DFT results

When Hf2 Ir2 Pt1 Sb3 Sc1 (P3m1, #156) is calculated with DFT (r2SCAN), the magnetization M is 0.0 μ_B/atom.
We ran r2SCAN+D4, from the optical spectrum on Hg9Sc2Ge4F24 (P-1) (wavelength: 633, thickness: 10) and found that its plasma frequency ωp of the free electrons is 4.60 eV.
When K2ZnTiSe4 (I-42m) (window: 150 450) is calculated with hybrid DFT (HSE06), the dominant Raman peak position (HSE06, 150–450 cm⁻¹ window) is 223 cm^-1, the absolute Raman efficiency of the dominant line in the 150 to 450 cm⁻¹ window at the HSE06 level is 1115.2 10⁻⁹ per cm and steradian, the HSE06 Raman efficiency summed over all non-longitudinal modes between 150 and 450 cm⁻¹ is 1379.4 10⁻⁹ per cm and steradian, the area of the most intense Raman band in the 150–450 cm⁻¹ range as a percentage of the full-spectrum area (HSE06) is 51 % and the HSE06 maximum zone-center phonon frequency without the non-analytical term correction is 326 cm^-1.
We ran DFT (r2SCAN) on Ag1 As2 Ga1 P2 Si2 (P4̄, #81) and found that its ΔEf is -0.2 eV/atom.
We ran harmonic phonons in HSE06 (as a correction to r2SCAN's) on Li2O (Fm-3m) (element: O) and found that its per-axis RMS thermal displacement of O atoms at 0 K from HSE06 is 0.055 Å and its per-axis RMS thermal displacement of O atoms at 298 K from HSE06 is 0.073 Å.
When α-aluminum fluoride is calculated with DD-RSH-CAM, the offset of the lowest direct gap above the band gap calculated with DD-RSH-CAM is 0.00 eV.
When Ca1 Ge1 N2 (I4̄2d, #122) is calculated with hybrid DFT (HSE06), the computed minimum direct energy gap is 4.00 eV and the bandgap calculated with spin–orbit coupling (SOC) is 4.00 eV.
When Mg2 O6 Sb1 Tl1 (P1̄, #2) is calculated with r2SCAN+rVV10, the ρ is 6.43 g/cm^3, the signed distance to the hull of all other phases (positive above) is 34 meV atom⁻¹ and the cohesive energy per atom is 4.59 eV/atom.
We ran DFT (r2SCAN) on SrAc2MoO6 (P21/c) and found that its site magnetic moment (max.) is 1.06 μB, its μ_0M_s is 0.00 T and its energy of the lowest non-ferromagnetic order relative to the ferromagnetic state is -5 meV per magnetic atom.
We ran r2SCAN+U on vanadium monoxide (VO) (C2/m, #12) and found that its mean atomic volume is 11 Å3/atom. In experiments on VO (Fm-3m), the volume is 8.57 Å³/atom (diffraction).
We ran DFT (r2SCAN) on Ag1 Cu7 (Fm3̄m, #225) and found that its ρ is 9.38 g/cm^3, its signed distance to the hull of all other phases (positive above) is 71 meV atom⁻¹, its cohesive energy per atom is 3.70 eV/atom and its density of states at the Fermi level is 0.28 per eV per atom.
We ran DFT (r2SCAN) on Sm3O3(PO4) (C2/m) and found that its ΔEf is -3.5 eV/atom.